Simulation summary

According to r²SCAN, Ca2NiPt2 (space group Immm) has a magnitude of e²qQ/h at the Ni site of 9.09 MHz and a highest Ni NQR frequency of 4.73 MHz.
At the r²SCAN+rVV10 level, the 119Sn Mössbauer spectrum of La4SnBiSe2 (space group P2/m) shows a Sn isomer shift δ (vs. CaSnO3 or SnO2) of 1.98 mm/s, a Sn quadrupole splitting of -0.09 mm/s, an EFG V_zz (Sn) of 1.14 ×10²¹ V/m² and an asymmetry parameter of the electric field gradient at Sn of 0.05.
According to r²SCAN, La3CO2 (space group Immm) has a Drude plasma frequency of 3.95 eV, a v_F,rms of 6.56 ×10⁵ m/s, a λ × ρ_0 of 21.1 ×10⁻¹⁶ Ω m², a minimum unscreened plasma frequency of 3.78 eV, an ω_p,max of 4.14 eV and a resistivity–mean free path product along the best axis of 19.9 ×10⁻¹⁶ Ω m².
At the r²SCAN+rVV10 level, C8H7N3O3S (space group P-1) shows an atomic volume of 9.8 Å³/atom. Experiment gives C8H7N3O3S (P-1) a volume of 10.71 Å³/atom (295 K, diffraction).
At the r²SCAN+U level, Fe3Cr2Ti(PO4)6 (space group P1) shows a C24 of -21.3 GPa, a C25 of 5.7 GPa, a C26 of -23.4 GPa, a C34 of -12.5 GPa, a C35 of -18.5 GPa and a C36 of -1.5 GPa.
At the r²SCAN level, Yb2In3Ga (space group P3m1) shows a mean Bader effective charge Q_B of Yb of 1.28 e, a mean Bader effective charge Q_B of In of -0.61 e and a mean Bader effective charge Q_B of Ga of -0.72 e.
At the r²SCAN level, SbAs3 (space group Pmm2) shows a Drude plasma frequency of 2.23 eV, a v_F,rms of 7.22 ×10⁵ m/s, a λ × ρ_0 of 78.4 ×10⁻¹⁶ Ω m², a minimum unscreened plasma frequency of 1.46 eV, an ω_p,max of 3.16 eV and a resistivity–mean free path product along the best axis of 44.0 ×10⁻¹⁶ Ω m².
At the r²SCAN level, Sc2Mg2AuHgZn2 (space group P-4m2) shows an atomic volume of 18.4 Å³/atom.
At the r²SCAN level, CaNiGa4 (space group Cmcm) shows an orbital-resolved DOS at E_F for Ca 3d (eV⁻¹ per Ca atom) of 0.26, an orbital-resolved DOS at E_F for Ni 3d (eV⁻¹ per Ni atom) of 0.34, an orbital-resolved DOS at E_F for Ga 4s (eV⁻¹ per Ga atom) of 0.057 and an orbital-resolved DOS at E_F for Ga 4p (eV⁻¹ per Ga atom) of 0.24.
According to r²SCAN+U, Mg14NiFeO16 (space group P4/mmm) has a d_NN(Mg–O) of 2.06 Å, a d_NN(Fe–O) of 2.10 Å and a d_NN(Ni–O) of 2.10 Å.
At the r²SCAN+U level, Mn2VO6 (space group P42/mnm) shows a convex hull distance ΔE_hull of 16 meV per atom and a density of 4.99 g/cm³.
At the r²SCAN level, HfNbMnFe (space group P4mm) shows a n(Fe 3d) per atom summed over filled states of 6.9 and an occupied Fe 3d band center relative to the Fermi level of -1.79 eV.
At the r²SCAN+rVV10 level, Pr5Bi3 (space group P63/mcm) shows an atomic volume of 32.5 Å³/atom.
At the r²SCAN level, Zr2TiPd4As4 (space group Pm) shows a heat of formation of -0.87 eV per atom.
At the r²SCAN+U+rVV10 level, Cs2MgVCl6 (space group P-3m1) shows an EFG V_zz (Cl) of -5.37 ×10²¹ V/m², an asymmetry parameter of the electric field gradient at Cl of 0.56, a magnitude of e²qQ/h at the Cl site of 10.6 MHz and a highest Cl NQR frequency of 5.58 MHz.
According to r²SCAN+rVV10, RaSe2F10 (space group C2/c) has a heat of formation of -2.41 eV per atom.
At the r²SCAN level, V4MnGa (space group P4/mmm) shows a magnetic moment of 0.00 Bohr magnetons per atom.
According to r²SCAN, V2Rh3Pd (space group Cmmm) has a bare conduction-electron plasma energy E_p of 4.44 eV, a lowest unscreened intraband plasma energy over electric-field directions of 3.84 eV, a lowest plasmon excitation energy of 9.44 eV, a quasi-static Q_LSPR (−ε_1/ε_2) at 633 nm of 0.27, a solar absorptance of an opaque sample of 30 % and a luminous transmittance T_lum for a 10 nm thin film of 9 %.
According to r²SCAN, tetragonal perovskite SrTaO2N has a convex hull distance ΔE_hull of 48 meV per atom, an E_coh of 6.67 eV per atom, a density of 8.07 g/cm³ and a ΔE_f with SOC of -2.627 eV per atom.
At the r²SCAN+U shifted to the HSE06 gap level, KEuMnO3 (space group Cmcm) shows a long-wavelength limit of the optical refractive index n_∞ of 2.09, an ε_∞ of 4.38, a long-wavelength birefringence of 0.641, a double refraction for 589 nm light of 1.643, an energy at which direct absorption first reaches 1 per micrometre of 1.74 eV and a calculated absorption threshold measured from the band-gap energy of 0.02 eV.
At the r²SCAN+rVV10 level, Cs2KGdAt6 (space group Fm-3m) shows a local magnetic moment on Gd of 7.01 Bohr magnetons.
According to r²SCAN+rVV10, C11H9Cl2N3O (space group P-1) has a DOS effective mass m_d* of the conduction band of 11 m_0, an electron effective density of states (Nc) at room temperature of 9.3e+20 cm⁻³, an energy separation between the two lowest conduction bands of 0.04 eV, an effective mass (holes) of 9.9 m_0, a m_h* (DOS) of 5.9 m_0 and a valence-band effective DOS at room temperature of 3.6e+20 cm⁻³.
According to r²SCAN+U, CrSn2F11 (space group Iba2) has an atomic volume of 11.8 Å³/atom.
At the r²SCAN+rVV10 level, C14H8CuF4O5 (space group P-1) shows a convex hull distance ΔE_hull of 263 meV per atom, an E_coh of 5.21 eV per atom and a density of 1.94 g/cm³.